{"formula": "cubic antiperovskite Ba3SnO", "xc": "HSE06 with spin-orbit coupling", "calculated VBM–CBM gap [eV]": 0.0}
{"formula": "BaTeO3", "sg": "P2_1/m, no. 11", "measured": "optical gap = 3.8 eV (from a Tauc plot for direct transitions, at an unstated temperature, by diffuse reflectance, on a powder)", "xc": "HSE06", "calculated VBM–CBM gap [eV]": 3.9}
{"formula": "AcPdO3", "sg": "Pnma, no. 62", "xc": "r²SCAN", "calculated VBM–CBM gap [eV]": 0.0}
{"formula": "Sn2WO4", "sg": "Pbam, no. 55", "xc": "r2SCAN+rVV10", "calculated VBM–CBM gap [eV]": 0.2}
{"formula": "GeV2O6", "sg": "P4_2/mnm, no. 136", "xc": "r²SCAN", "calculated VBM–CBM gap [eV]": 0.6}
{"formula": "ScAlSe3", "sg": "Pnma, no. 62", "case": "ISPIN = 1", "xc": "r2SCAN+rVV10", "calculated VBM–CBM gap [eV]": 1.3}
{"formula": "Cs2LiCu3F12", "sg": "R-3m, no. 166", "xc": "HSE06", "calculated VBM–CBM gap [eV]": 3.0}
{"formula": "FeO", "sg": "C2/c, no. 15", "xc": "HSE06", "calculated VBM–CBM gap [eV]": 2.3}
{"formula": "W4Sb2Se8S3", "sg": "R3, no. 146", "xc": "optB86b-vdW", "calculated VBM–CBM gap [eV]": 1.2}
{"formula": "CeV3O9", "sg": "P2_1/m, no. 11", "xc": "HSE06", "calculated VBM–CBM gap [eV]": 1.8}
{"formula": "SrCuAsF7", "sg": "P6_3mc, no. 186", "xc": "r²SCAN", "calculated VBM–CBM gap [eV]": 1.2}
{"formula": "Cu3NiO4", "sg": "P-1, no. 2", "xc": "r2SCAN+U", "calculated VBM–CBM gap [eV]": 0.7}
{"formula": "Nb3TcO10", "sg": "C2/m, no. 12", "xc": "r²SCAN", "calculated VBM–CBM gap [eV]": 0.1}
{"formula": "cubic Ca2Sn", "sg": "Fm-3m, no. 225", "measured": "Ca2Sn (Pnma): band gap = 0.9 eV (298 K)", "xc": "HSE06", "calculated VBM–CBM gap [eV]": 1.1}
{"formula": "Co2Zr2TaN5", "sg": "Cm", "xc": "r2SCAN+rVV10", "calculated VBM–CBM gap [eV]": 0.4}
{"formula": "BaAs2O6", "sg": "P4132", "xc": "GGA-PBEsol", "calculated VBM–CBM gap [eV]": 3.0}
{"formula": "SrMgIn2O5", "sg": "P2_1/m, no. 11", "xc": "r²SCAN", "calculated VBM–CBM gap [eV]": 2.3}
{"formula": "MgSO3·5H2O", "sg": "P1, no. 1", "xc": "r2SCANh", "calculated VBM–CBM gap [eV]": 6.1}
{"formula": "YBiIn2O6", "sg": "P31m, no. 157", "xc": "r2SCAN+rVV10", "calculated VBM–CBM gap [eV]": 1.7}
{"formula": "GdLuY2RuBr5", "sg": "P1, no. 1", "xc": "HSE06", "calculated VBM–CBM gap [eV]": 0.0}
{"formula": "Tl6Mg5PdO16", "sg": "P2/m, no. 10", "xc": "r2SCANh", "calculated VBM–CBM gap [eV]": 1.6}
{"formula": "Na3FeSc2Ir2O9", "sg": "R3m", "xc": "HSE06", "calculated VBM–CBM gap [eV]": 1.5}
{"formula": "Ga3CrTe6", "sg": "P-31m, no. 162", "xc": "r2SCAN+rVV10", "calculated VBM–CBM gap [eV]": 0.3}
{"formula": "Ca3NbO5", "sg": "C2/m, no. 12", "xc": "r²SCAN", "calculated VBM–CBM gap [eV]": 0.5}